Simulation summary

At the r2SCAN+rVV10 level, C16H12Ag2N8 (P-1) shows a volume of 11.1 Å³ per atom. Experiment gives C16H12Ag2N8 (P-1) a volume of 12.02 Å³/atom (295 K, diffraction).

At the r2SCAN+rVV10 level, orthorhombic TbTmS2Br2 (Pmm2) shows a hole density of states mass of 1.2 m_e, an effective density of valence states at 300 K of 3.4e+19 per cm³ and a distance to the next valence band of 0.02 eV.

At the r2SCAN level, orthorhombic RbTiNbO5 (Pnma) shows a distance to the next valence band of 0.00 eV.

According to r2SCAN, orthorhombic LaYGaAl (Amm2) has a plasma frequency of 2.26 eV, a rms Fermi velocity of 2.87 ×10⁵ m/s, a resistivity times mean free path of 29.7 ×10⁻¹⁶ Ω m², a lowest plasma frequency of 1.97 eV, a highest plasma frequency of 2.66 eV and a resistivity times mean free path along best axis of 24.0 ×10⁻¹⁶ Ω m².

According to r2SCAN, tetragonal ScHf2Si2 (P4/mbm) has an electrons per atom (filled shells, Sc 3d) of 1.9, a band centre from the Fermi level (filled shells, Sc 3d) of -1.45 eV, an electrons per atom (filled shells, Hf 5d) of 3.2, a band centre from the Fermi level (filled shells, Hf 5d) of -2.12 eV, an electrons per atom (filled shells, Si 3p) of 3.0 and a band centre from the Fermi level (filled shells, Si 3p) of -3.16 eV.

According to r2SCAN, tetragonal Nb2VRu5B2 (P4/mbm) has a unscreened plasma energy of free electrons of 2.88 eV, a least unscreened plasma energy over polarisations of 1.44 eV, a lowest plasmon of 14.92 eV, a sunlight absorbed by an opaque piece of 42 %, a daylight through a 10 nm film of 9 % and a width of hyperbolic range of 0.28 eV.

According to r2SCAN, monoclinic Cr2Ni6Pt (C2/m) has a shear modulus of 96.7 GPa, a Young's modulus of 250 GPa, a Poisson ratio of 0.29, a density of 10.4 g/cm³, a hydrostatic bulk modulus of 198 GPa and a universal anisotropy index of 0.92.

At the r2SCAN level, SrInSn2 (P4/mmm) shows an electrons per atom (filled shells, In 5s) of 1.4, a band centre from the Fermi level (filled shells, In 5s) of -4.69 eV, an electrons per atom (filled shells, In 5p) of 1.8, a band centre from the Fermi level (filled shells, In 5p) of -3.72 eV, an electrons per atom (filled shells, Sn 5s) of 1.6 and a band centre from the Fermi level (filled shells, Sn 5s) of -6.93 eV.

At the r2SCAN level, triclinic CaCuP2O7 (P-1) shows an energy of formation of -2.39 eV per atom.

At the r2SCAN level, tetragonal Mn2RhS4 (P4_122) shows an electrons per atom (filled shells, Mn 3d) of 5.3, a band centre from the valence band top (filled shells, Mn 3d) of -3.13 eV, an electrons per atom (filled shells, Rh 4d) of 7.8, a band centre from the valence band top (filled shells, Rh 4d) of -2.78 eV, an electrons per atom (filled shells, S 3p) of 4.7 and a band centre from the valence band top (filled shells, S 3p) of -3.62 eV.

According to r2SCAN+U+rVV10, triclinic CoSn2F6·6H2O (P-1) has an electrons per atom (filled shells, Co 3d) of 7.2, a band centre from the valence band top (filled shells, Co 3d) of -1.95 eV, an electrons per atom (filled shells, Sn 5s) of 1.7, a band centre from the valence band top (filled shells, Sn 5s) of -3.05 eV, an electrons per atom (filled shells, Sn 5p) of 0.9 and a band centre from the valence band top (filled shells, Sn 5p) of -3.01 eV.

According to r2SCAN+rVV10, SrCaMgAs2 (Cmc21) has a hole mass (along c) of 0.20 m_e, a hole mass (along b) of 0.99 m_e and a hole mass (along a) of 1.3 m_e.